Computed values

Formula	Space group	Theory	Remark	Result	observed
Cd12Ge17B8O58	P-4	rev-vdW-DF2	-	cell volume per atom 11.3 Å³ per atom	volume = 11.02 Å³/atom (293 K, diffraction)
NaB3O5	P21/c	r2SCAN+D3	-	formation energy -2.56 eV atom⁻¹	formation enthalpy = -2299.1 kJ/mol (monoclinic, 298 K)
orthorhombic EuZnGeS4	Fddd	revPBE+D3	-	site-resolved spin magnetic moment of Eu 6.70 Bohr magnetons	-
Pb2MnO4	P-421c	vdW-DF2	-	site-resolved spin magnetic moment of Mn 2.38 Bohr magnetons	-
CrB-type yttrium monosilicide	-	PBE	-	formation energy -0.86 eV atom⁻¹	formation enthalpy = -135 kJ/mol (298 K)
marcasite-type ruthenium diphosphide	Pnnm	r2SCAN+D3	-	formation energy -0.72 eV atom⁻¹	-
2H-tin(IV) sulfide	P-3m1	HSEsol	the highest of several in any direction	νLO(Γ) 371 cm⁻¹	-
B2 ScIr	Pm-3m	revPBE+D3	-	net magnetization 0.00 μB/atom	-
orthorhombic barium tin sulfide BaSn2S5	Pccn	r2SCANh	-	formation energy -1.03 eV atom⁻¹	-
monoclinic osmium(VIII) oxide	C2/c	PBEsol	-	formation energy -0.99 eV atom⁻¹	formation enthalpy = -394.1 kJ/mol
vysotskite (PdS)	P42/m	MS2	-	formation energy -0.36 eV atom⁻¹	formation enthalpy = -18 kcal/mol (298 K)
cubic lead(II) fluoride	-	r2SCAN+rVV10	-	εs 26.9	static permittivity = 29.3 (cubic)
rhombohedral rubidium chlorate	R3m	r2SCAN+rVV10	-	formation energy -0.88 eV atom⁻¹	formation enthalpy = -392 kJ/mol (298 K)
B1 quicklime	-	rev-vdW-DF2	-	zone-center transverse-optic mode frequency ωTO 277 cm⁻¹	zone-centre TO phonon = 286 cm⁻¹ (cubic, infrared reflectance)
Na3Li(SO4)2·6H2O	R3c	vdW-DF-cx	-	cell volume per atom 9.8 Å³ per atom	-
orthorhombic NGO	-	PBE+D3	the highest of several in any direction	νLO(Γ) 618 cm⁻¹	-